Computed values

With DFT-r2SCAN, we obtain for Ag6MgF8 (silver magnesium fluoride) (R-3) (remark: without LO-TO splitting) a top zone-centre optical mode of 435 cm^-1.
With DFT-r2SCAN, we obtain for NiZr6Cl15 (nickel zirconium chloride) (Im-3m) (remark: without LO-TO splitting) a top zone-centre optical mode of 314 cm^-1.
With r²SCAN+rVV10, we obtain for Tl2BeBr4 (thallium beryllium bromide) (P2_1/m) (remark: without LO-TO splitting) a top zone-centre optical mode of 496 cm^-1.
With DFT-r2SCAN, we obtain for BaIn2ZrF8 (P2/m) (remark: has imaginary modes; without LO-TO splitting) a top zone-centre optical mode of 550 cm^-1.
With r²SCAN+rVV10, we obtain for Al2Si4O10(O2) (P-1) (remark: without LO-TO splitting) a top zone-centre optical mode of 1127 cm^-1.
With r²SCAN+rVV10, we obtain for Ba7Br2Cl12 (P-6) (remark: without LO-TO splitting) a top zone-centre optical mode of 218 cm^-1.
With DFT-r2SCAN, we obtain for SrAgGe2O6 (C2/c) (remark: has imaginary modes; without LO-TO splitting) a top zone-centre optical mode of 863 cm^-1.
With DFT-r2SCAN, we obtain for aluminum orthovanadate (AlVO4) (Cmcm) (remark: without LO-TO splitting) a top zone-centre optical mode of 989 cm^-1.
Calculations on SrLa2Fe2O7 (strontium lanthanum iron oxide) (I4mm) with r²SCAN+U (remark: without LO-TO splitting) yield a top zone-centre optical mode of 634 cm^-1.
With DFT-r2SCAN, we obtain for Ba2PrSbO6 (Fm-3m) (remark: has imaginary modes; without LO-TO splitting) a top zone-centre optical mode of 763 cm^-1.
Calculations on Cu2O2F (C2/c) with DFT-r2SCAN (remark: has imaginary modes; without LO-TO splitting) yield a top zone-centre optical mode of 707 cm^-1.
With DFT-r2SCAN, we obtain for ZnCr2Se4 (zinc chromium selenide) (Fd-3m) (remark: without LO-TO splitting) a top zone-centre optical mode of 300 cm^-1. Experimentally, it has a highest zone-centre phonon of 300 cm⁻¹ (cubic normal spinel, single crystal, 295 K, infrared reflectivity).
With DFT-r2SCAN, we obtain for NaGeSbO5 (C2/c) (remark: without LO-TO splitting) a top zone-centre optical mode of 884 cm^-1.
Calculations on BaCa2MnSe4 (barium calcium manganese selenide) (Cmcm) with r²SCAN+rVV10 (remark: has imaginary modes; without LO-TO splitting) yield a top zone-centre optical mode of 264 cm^-1.
With r²SCAN+rVV10, we obtain for Bi4MgTe7 (bismuth magnesium telluride) (P-3m1) (remark: without LO-TO splitting) a top zone-centre optical mode of 220 cm^-1.
With DFT-r2SCAN, we obtain for BaSnSi2O6 (Cmcm) (remark: without LO-TO splitting) a top zone-centre optical mode of 1150 cm^-1.
With r²SCAN+U, we obtain for NiV(BO3)2 (P-1) (remark: without LO-TO splitting) a top zone-centre optical mode of 1220 cm^-1.
With DFT-r2SCAN, we obtain for Ti3TaN4 (Pm-3m) (remark: without LO-TO splitting) a top zone-centre optical mode of 568 cm^-1.
With DFT-r2SCAN, we obtain for HgAsO3 (P-31m) (remark: without LO-TO splitting) a top zone-centre optical mode of 744 cm^-1.
Calculations on antifluorite dicalcium stannide with DFT-r2SCAN (remark: without LO-TO splitting) yield a top zone-centre optical mode of 177 cm^-1.
With r²SCAN+U+rVV10, we obtain for Tl2WCl6 (thallium tungsten chloride) (I4/mmm) (remark: has imaginary modes; without LO-TO splitting) a top zone-centre optical mode of 357 cm^-1.
With DFT-r2SCAN, we obtain for NaBaP3O6N3H3 (C2/m) (remark: without LO-TO splitting) a top zone-centre optical mode of 3438 cm^-1.
Calculations on MnNb2S6 (manganese niobium sulfide) (C2/m) with r²SCAN+rVV10 (remark: without LO-TO splitting) yield a top zone-centre optical mode of 417 cm^-1.
Calculations on Zn2Sn2SbAs3 (C2) with r²SCAN+rVV10 (remark: without LO-TO splitting) yield a top zone-centre optical mode of 237 cm^-1.